Calculations on LaAlO3 (lanthanum aluminum oxide) (Imma, #74) (+1.2% biaxial strain parallel to (001)) with PBE yield a cell volume per atom of 11 Å^3/atom. In experiments on unstrained LaAlO3 (Pm-3m), the volume is 11.08 Å³/atom (diffraction).

With MACE-MPA-0 (machine-learned potential), we obtain for Cd2Mn3O5 (cadmium manganese oxide) (I4/mmm, #139) (remark: without LO-TO splitting) a highest-frequency Γ mode without LO–TO splitting of 432 cm-1.

Calculations on AlTaO4 (aluminum tantalum oxide) (P-4m2, #115) (external pressure of 8 GPa) with r²SCAN (remark: doubtful) yield an effective mass of electrons of 0.87 m0.

With LDA, we obtain for TiCo intermetallic (Pm-3m, #221) (-1.5% biaxial strain parallel to (001)) (remark: not the ground state; doubtful) an electronic density of states near the Fermi level (within about 0.2 eV) of 1.298 states/eV per atom.

With r²SCAN, we obtain for ordered Ge0.5Si0.5O2 (P63mc, #186) a length of lattice vector a of 5.420 Å, a c-axis lattice parameter of 8.842 Å, a theoretical density of 2.432 g/cm3 and a mean nearest-neighbour (NN) spacing of 1.622 Å.

With SCAN, we obtain for ZrMoGeSi3 (Amm2) (on the lattice of WMoGeSi3) an electronic density of states near the Fermi level (within about 0.2 eV) of 0.354 states/eV per atom.

Calculations on beta-LiAsSe2 with PBEsol yield a cell volume per atom of 21 Å^3/atom. Experiment gives LiAsSe2 (Cc) a volume of 21.74 Å³/atom (100 K, diffraction).

With LDA, we obtain for PbWS2Se2 (P2/m) (on the lattice of SnWS2Se2) an electronic density of states near the Fermi level (within about 0.2 eV) of 0.368 states/eV per atom.

Calculations on B6N3AsP2 (Cm, #8) (+3% biaxial strain parallel to (001)) with GFN1-xTB (tight binding) yield a computed band-gap energy of 1.2 eV.

Calculations on HfCoSi2 (hafnium cobalt silicide) (Pmmm, #47) (lattice fixed to that of HfTiSi2) with PBE yield a computed band-gap energy of 0.0 eV.

With LDA, we obtain for HgS (mercury sulfide) (P63/mmc, #194) a heat of formation of -0.3 eV atom⁻¹. Experimentally, HgS (cinnabar (red), P3121) has a formation enthalpy of -13.9 kcal/mol.

With PBEsol, we obtain for GeSi7 (R3m) (-0.8% biaxial strain in the (0001) plane) a cell volume per atom of 20 Å^3/atom.

Calculations on 2H delafossite InCuO2 (-2% biaxial strain parallel to (0001)) with PBE+D3 yield a cell volume per atom of 14 Å^3/atom. When unstrained InCuO2 (R-3m) is measured, the volume is 13.60 Å³/atom (diffraction).

With PBEsol, we obtain for SrCdF4 (strontium cadmium fluoride) (P4/nmm, #129) a c13 of 58.81 GPa, a c33 of 155.3 GPa, a c44 of 18.52 GPa, a Poisson's ratio from the Hill-averaged bulk and shear moduli of 0.357, a longitudinal acoustic velocity (polycrystalline average) of 4.915 km s⁻¹ and a transverse elastic wave velocity in the polycrystal of 2.315 km s⁻¹.

With SevenNet-0 (machine-learned potential), we obtain for ScMn6Sn6 (P6/mmm) a heat of formation of -0.2 eV atom⁻¹.

Calculations on LuNi2B2C (I4/mmm) (at 6 GPa) with r²SCAN yield an electronic density of states near the Fermi level (within about 0.2 eV) of 0.462 states/eV per atom.

Calculations on TiNbN2 (C2/m) with PET-MAD-S 1.6 (machine-learned potential) yield a lowest optical phonon frequency at Γ (imaginary shown as negative) of 122.3 cm-1.

Calculations on Cu2Ni3Sn2 intermetallic (Cm, #8) with PBE yield a cell volume per atom of 15 Å^3/atom.

With SCAN, we obtain for LuBi2FeO6 (lutetium bismuth iron oxide) (R-3, #148) (external pressure of 20 GPa) an electronic density of states near the Fermi level (within about 0.2 eV) of 0.300 states/eV per atom, a spin polarization P close to the Fermi level of -100 % and a maximum local spin moment of 0.866 Bohr magnetons.

Calculations on cubic ZrSrO3 (Pm-3m, #221) with GW (G₀W₀@LDA) yield a computed direct gap Eg,dir of 5.580 eV.

Calculations on ordered In0.5Ga0.5N (R-3m, #166) (lattice fixed to that of InAlN2) with PBE yield a computed band-gap energy of 0.9 eV. In experiments on In0.5Ga0.5N (alloy, wurtzite, P63mc), the band gap is 1.75 eV (film, 295 K, optical absorption).

With LDA, we obtain for NdAlGe (neodymium aluminum germanide) (I41md, #109) (+2.4% biaxial strain parallel to (001)) an electronic density of states near the Fermi level (within about 0.2 eV) of 4.156 states/eV per atom, a spin polarization P close to the Fermi level of 92.57 %, a maximum local spin moment of 3.095 Bohr magnetons, an E_strained − E_unstrained of 7.870 meV/atom and a ⟨σ∥⟩ (tension positive) of 2.506 GPa. Experiment gives unstrained NdAlGe (tetragonal LaPtSi type, I41md) an ordered moment of 3.03 μB (for Nd, 1.5 K, single crystal neutron diffraction).

With MACE-MPA-0+D3(BJ) (machine-learned potential), we obtain for ScLu2AlO6 (scandium lutetium aluminum oxide) (P-6m2, #187) a c44 of 108.1 GPa, a Poisson's ratio from the Hill-averaged bulk and shear moduli of 0.302, a longitudinal acoustic velocity (polycrystalline average) of 6.209 km s⁻¹, a transverse elastic wave velocity in the polycrystal of 3.305 km s⁻¹ and an elastic-constant Debye temperature TD of 479.1 K.

With rSCAN, we obtain for SnSi11 (tin silicide) (Cm, #8) (+1.5% biaxial strain parallel to (001)) a computed direct gap Eg,dir of 0.525 eV.